Calculated properties

[DFT (r2SCAN)] CsRbNiI5 (space group Imm2): formation energy = -1.12 eV per atom
[rev-vdW-DF2] cubic carbon ditelluride (CTe2) (space group Pa-3, No. 205): mean electron effective mass = 2.15 electron masses
[DFT (PBEsol)] rhombohedral CsNaTlBi (space group R3m, No. 160): hole mass (harmonic mean over directions) = 0.420 m_e
[PET-MAD-S 1.6 (machine-learned potential)] monoclinic In8Al2As8BiSb (space group Pm, No. 6): formation energy = -0.34 eV per atom
[DFT (PBEsol)] orthorhombic ZrZnPbAl (space group Pmmm, No. 47) (remark: doubtful): mean Fermi velocity = 5.872 10⁵ m/s
[hybrid DFT (HSE06)] Ba2LaRuO6 (space group R-3), +3% uniaxial strain along [0001]: volume = 15.7 Å³ per atom [expt.: unstrained Ba2LaRuO6 (P-1): volume 15.59 Å³/atom (diffraction)]
[r²SCAN+D3(BJ)] orthorhombic ordered SnSTe0.5Se0.5 (space group Pmc21, No. 26): density of states within about 0.4 eV of the Fermi level = 0.115 states/eV per atom
[DFT (PBEsol)] rhombohedral NaCdI3 (space group R-3, No. 148), +2% (0001) biaxial strain, out-of-plane dimension fixed (remark: doubtful): hole mass (harmonic mean over directions) = 1.086 m_e
[revM06] CsPO2 (space group P3121): computed band gap = 6.21 eV
[PET-OMat-S (machine-learned potential)] cubic strontium cobalt tungstate (Sr2CoWO6) (space group Fm-3m, No. 225), +0.8% isotropic strain within the (001) plane: volume = 13.1 Å³ per atom [expt.: unstrained Sr2CoWO6 (P21/c): volume 12.39 Å³/atom (diffraction)]
[vdW-DF-C09] tetragonal CoNi5Cu4 (space group P4/mmm, No. 123), -2.4% strain applied along the [100] axis (remark: doubtful): spin polarisation near the Fermi level = -34.58 %
[SCAN0] monoclinic PbHfSiO5 (space group C2/c, No. 15): computed smallest direct gap = 5.790 eV
[hybrid DFT (HSE06)] rhombohedral NaLaCu2I6 (space group R-3, No. 148): computed smallest direct gap = 3.727 eV
[PET-OMat-S+D3(BJ) (machine-learned potential)] trigonal ZrTi2Pt3Si3 (space group P3m1, No. 156), +2% isotropic strain within the (0001) plane: volume = 17.6 Å³ per atom
[rVV10] α-plumbous oxide (space group P4/nmm, No. 129), under +6.75% shear between [100] and [001]: mean electron effective mass = 0.32 electron masses
[PET-MAD-S 1.6 (machine-learned potential)] rhombohedral ordered InAs0.2Sb0.8 (space group R3m, No. 160) (remark: without LO-TO splitting): highest zone-center phonon frequency = 210 cm⁻¹
[DFT (r2SCAN)] trigonal SrCoGaO6 (space group P-31m, No. 162): volume = 12.8 Å³ per atom
[PBEsol+DMFT] NiGeO3 (space group R32), R32 order with 75% unlike pairs: largest lasting moment of a d shell in the paramagnet = 1.878 μB, largest instantaneous moment of a d shell = 1.912 μB
[DFT-LDA] tetragonal PbGe4S3Te2 (space group I4mm, No. 107) (remark: doubtful: it includes the strain energy of another functional's geometry): formation energy = -0.21 eV per atom
[DFT (r2SCAN)] trigonal Hg2CdSeTe2 (space group P3m1, No. 156): volume = 33.3 Å³ per atom
[hybrid DFT (HSE06)] trigonal InB2NSb2 (space group P3m1, No. 156), with the lattice vectors of GaB2NSb2: bulk modulus = 151 GPa
[DFT (r2SCAN)] rhombohedral ordered Hg0.75Mg0.25Te (space group R3m, No. 160): bulk modulus = 39 GPa
[GAM] rhombohedral GdOH (space group R-3m, No. 166) (remark: without LO-TO splitting): highest zone-center phonon frequency = 989 cm⁻¹
[DFT-LDA] monoclinic Co2Nb3Ge4 (space group C2/m, No. 12) (remark: doubtful: it includes the strain energy of another functional's geometry): formation energy = -0.31 eV per atom
[PET-MAD-S 1.6 (machine-learned potential)] RuCu3Al6 (space group P3m1), +2.4% shear strain between [1-100] and [0001]: energy relative to the unstrained cell = 1.955 meV/atom, shear stress = 1.720 GPa
[vdW-DF3-opt2] cubic KHgBr3 (space group Pm-3m, No. 221): formation energy = -1.12 eV per atom [expt.: KHgBr3 (phase not stated): formation enthalpy -1.1405 eV/atom]
[DFT (PBEsol)] tetragonal ZnLuAlSe4 (space group I-4, No. 82): mean distance to the nearest neighbour = 2.443 Å, mean distance from the Se site to its 3 nearest neighbours = 2.508 Å
[DFT-LDA] tetragonal BaMn2PSb (space group I4mm, No. 107), ferromagnetically ordered: net magnetic moment = 0.63 μB per atom
[DFT (PBEsol)] tetragonal Co2TaAl (space group P4/mmm, No. 123), with the lattice vectors of Ti2TaAl: elastic constant C12 = 49.83 GPa, elastic constant C13 = 7.94 GPa, elastic constant C33 = 106.8 GPa, elastic constant C44 = 34.25 GPa, largest spin moment on one atom = 0.991 μB, Poisson's ratio (Hill average) = 0.184 [expt.: unstrained Co2TaAl (Fm-3m): ordered moment 0.75 μB (for Co)]
[HSE06+D3] hexagonal ordered W0.25Mo0.75Se2 (space group P-6m2, No. 187), -2% isotropic strain within the (0001) plane: lattice constant a = 3.198 Å, lattice constant c = 26.41 Å, density = 7.831 g/cm³, mean distance to the nearest neighbour = 2.496 Å, shortest distance from Mo to its first shell of neighbours = 2.493 Å, longest distance from Mo to its first shell of neighbours = 2.494 Å
[DFT (r2SCAN)] cubic triiron silicide (Fe3Si) (space group Fm-3m, No. 225): bulk modulus = 175 GPa
[rev-vdW-DF2] tetragonal ordered Sn0.625Ge0.375O (space group P4mm, No. 99), -2.4% isotropic strain within the (001) plane: hole mass (harmonic mean over directions) = 2.075 m_e, energy relative to the unstrained cell = 12.09 meV/atom, mean in-plane stress, positive in tension = -4.878 GPa